We ran HSE on Sr₂MnMoO₆ (I4/mmm) and found that its calculated energy gap is 0.27 eV. When Bi2AsSe (R-3m) is calculated with r2SCAN+rVV10, the net spin moment is 0.00 μB/atom. When scheelite-type HfGeO₄ is calculated with r²SCAN, the phononic thermal conductivity κph parallel to the crystallographic a axis at 300 K from the BTE at the r2SCAN level is 13.83 W/(m·K), the BTE-calculated b-direction phonon thermal conductivity κph at 300 K in r2SCAN is 13.83 W/(m·K), the c-axis κ_lat at 300 K from first-principles Boltzmann transport (r²SCAN) is 9.72 W/(m·K), the phonon mean free path at 50% cumulative lattice thermal conductivity at 300 K (BTE, r2SCAN) is 57.1 nm, the lattice contribution to the thermal conductivity at 300 K (directional average, single isotope per element, r2SCAN + BTE) is 12.59 W/(m·K) and the τ_4ph⁻¹/τ_tot⁻¹ for heat-carrying modes (r2SCAN-BTE, T = 300 K) is 1.9 %. We ran Meep, on r2SCAN+rVV10 on BaAl₃Si (I4mm) and found that its contrast of the reticle's dense line/space pattern is 93.4 % and its mask ΔBF between two pitches is 17.5 nm. When DyRu₂Si₂ (I4/mmm) is calculated with anisotropic Eliashberg theory in r2SCAN, the anisotropic Eliashberg Tc (r2SCAN, with any spin-orbit correction) is 0.0 K. When SrSc2S4 (Pnma) is calculated with phonons at Γ and the response to a field (r2SCAN+rVV10), the low-frequency dielectric constant used as input to AMSET is 16.4 and the effective PO phonon energy ħω_PO is 43 meV. In experiments on TaO2 (I41/a), the volume is 11.31 Å³/atom (diffraction). We ran r²SCAN on rutile TaO2 (P42/mnm) and found that its mean atomic volume is 11.7 Å3/atom. We ran r²SCAN on Y₄PtCu₃ (Pmm2) and found that its mean atomic volume is 21.8 Å3/atom. We ran strained cells' stresses (r2SCAN+rVV10) on Bi₂SeS₂ (Pnma) (temperature: 600, bands: hse06, carriers: electrons, doping: 19) and found that its AMSET input longitudinal modulus is 52 GPa. We ran phonons at Γ and the response to a field (r2SCAN) on zinc-blende InP (F-43m) (temperature: 600, bands: hse06, carriers: holes, doping: 19) and found that its low-frequency dielectric constant used as input to AMSET is 12.7 and its effective PO phonon energy ħω_PO is 42 meV. Experimentally, HgGa2S4 (I-4) has a volume of 22.21 Å³/atom (diffraction). We ran r²SCAN on defect chalcopyrite HgGa₂S₄ and found that its mean atomic volume is 22.9 Å3/atom. When Ba₄O₃ (R-3m) is calculated with optB86b-vdW, the mass density is 5.54 g/cm^3, the energy relative to the most stable decomposition products is 46 meV atom⁻¹ and the N(EF) is 0.42 per eV per atom. When Sc₅NbN₄ (C2/m) is calculated with r²SCAN, the mean atomic volume is 13.7 Å3/atom. We ran HSE on CaMnSe₂ (P-4m2) and found that its calculated smallest direct band-gap energy Eg,dir is 3.39 eV. When the (100) facet of V₈N (P4₂/mnm) is calculated with r²SCAN, the workfunction is 4.75 eV. We ran HSE06 with spin-orbit coupling where it matters, averaged at 300 K on GeIBr (P3m1) and found that its direction-averaged hole mass from HSE06 is 1.18 mₑ.